theta-MnN: calculated and measured properties

Lattice constant c
- calculated, r²SCAN: 4.151 Å
- experiment: 4.175 Å (synchrotron powder X-ray diffraction)

Lattice constant a
- calculated, r²SCAN: 2.976 Å
- experiment: 2.994 Å (synchrotron powder X-ray diffraction)